Simulation summary

crystal	space group	case	method	remark	result	expt.
In2Ga3As2Sb3	Imm2	-	DFT-PBEsol	-	ΔE_f -0.13 eV per atom	-
Mg2ScAs2	P-3m1, no. 164	-3% isotropic strain within the (10-10) plane	vdW-DF-cx	-	density of states within about 0.2 eV of the Fermi energy 0.439 states/eV per atom	-
V2MoGe2	P4/mbm, no. 127	-1% isotropic strain within the (110) plane	HSEsol	-	V/N 13.6 Å3/atom	-
L21 TiFe2Sn	-	-	DFT-r2SCAN	-	V/N 13.5 Å3/atom	volume 14.01 Å³/atom (diffraction)
BaAu5Zn	I-4m2, no. 119	-	r²SCAN+rVV10	doubtful: it includes the strain energy of another functional's geometry	ΔE_f -0.41 eV per atom	-
Ba4NiAgO8	Cmmm	-	DFT-PBEsol	-	total magnetic moment per atom 0.05 Bohr magnetons per atom	-
ZrTaSe2Te2	P-3m1, no. 164	-	r²SCAN+D3(BJ)	-	ΔE_f -0.99 eV per atom	-
Ni2AgIn2	P3m1, no. 156	-	r²SCAN+rVV10	-	ΔE_f -0.06 eV per atom	-
Li3CrO3H3	R3	-	TASK	doubtful	hole effective mass (harmonic mean over directions) 3.311 m₀	-
HgIn4P4S	R3m, no. 160	-	DFT-PBEsol	-	V/N 25.4 Å3/atom	-
CsNaTlPO4	I-4, no. 82	-	DFT-r2SCAN	-	calculated direct band gap 3.931 eV	-
Pb6CdS7	I4/mmm, no. 139	-	DFT-HSE06	-	calculated electronic band gap 1.22 eV	-
NbZnCd2In3	C2/m, no. 12	-	DFT-PBEsol	-	V/N 21.3 Å3/atom	-
Cu2NiAl3	P4/mmm	-	DFT-HSE06	doubtful: it includes the strain energy of another functional's geometry	ΔE_f -0.39 eV per atom	-
Pt4Au3	R3, no. 146	in the unit cell of Pt4Cu3	DFT-r2SCAN	-	density of states within about 0.2 eV of the Fermi energy 0.730 states/eV per atom	-
Y3Ni2MnAl3	P-62m, no. 189	-2.25% biaxial (0001) strain at constant perpendicular cell length	PBEsol+DMFT	-	long-time d-shell moment in the paramagnet (maximum over sites) 2.538 μB; largest equal-time local magnetic moment of any d shell 2.923 μB	-
ordered Mg0.5Zn0.5La2Ag	R-3m, no. 166	-	DFT-PBEsol	-	V/N 26.9 Å3/atom	-
Lu3O4At	P4/mmm, no. 123	-	DFT-PBEsol	-	V/N 17.0 Å3/atom	-
K4IrS4	C2/m, no. 12	-	DFT-r2SCAN	not the ground state	longitudinal sound velocity v_l (polycrystalline) 3.465 km s⁻¹; shear sound speed (polycrystalline) 1.883 km s⁻¹; Debye temperature from elastic wave velocities 204.0 K	-
Ba2BiBr	R-3m, no. 166	-	DFT-PBEsol	-	frequency of the lowest Γ-point optical mode (negative values denote imaginary frequencies) 62.05 cm-1	-
V2CrMo	P4/mmm	-	DFT-HSE06	doubtful: it includes the strain energy of another functional's geometry	ΔE_f 0.19 eV per atom	-
Ta2MoFe	Fm-3m, no. 225	-	DFT (LDA)	-	calculated electronic band gap 0.00 eV	-
CuAgCdSiSe2Te2	C2, no. 5	-	DFT-PBEsol	doubtful: the gap is so narrow that the bands may be crossed or inverted	calculated direct band gap 0.133 eV	-
Mg2Al	Pnma, no. 62	-	DFT (LDA)	-	density of states within about 0.4 eV of the Fermi energy 0.395 states/eV per atom	-
BaMgAg2Al	I-4m2, no. 119	ε_[110] = -0.5%, uniaxial	DFT-r2SCAN	-	strain averaged over the two transverse directions 0.202 %	-
V5Ir	Cmmm	at 6 GPa	vdW-DF-C09	-	density of states within about 0.2 eV of the Fermi energy 0.761 states/eV per atom	-
VCrRh10	Imm2, no. 44	-	SevenNet-0 (machine-learned potential)	-	bulk modulus K 243 GPa	-
C18H8N4Te2	C2/m, no. 12	under 1 GPa pressure	HSE06+D3(BJ)	-	V/N 10.2 Å3/atom	-
CuMnO2	P-1, no. 2	-	DFT-HSE06	-	total magnetic moment per atom 0.00 Bohr magnetons per atom	-
Ta2Te3	C2/m	-1.5% uniaxial strain along [010]	rev-vdW-DF2	-	V/N 26.2 Å3/atom	unstrained Ta2Te3 (C2/m): volume 25.83 Å³/atom (diffraction)
cubic LaFeO3	Pm-3m	-	WC	doubtful	ΔE_f -2.66 eV per atom	LaFeO3 (Pnma): formation enthalpy -1374 kJ/mol (298 K)
H2MgF4	C2/m, no. 12	-	rev-vdW-DF2	-	m_e* 0.53 m₀	-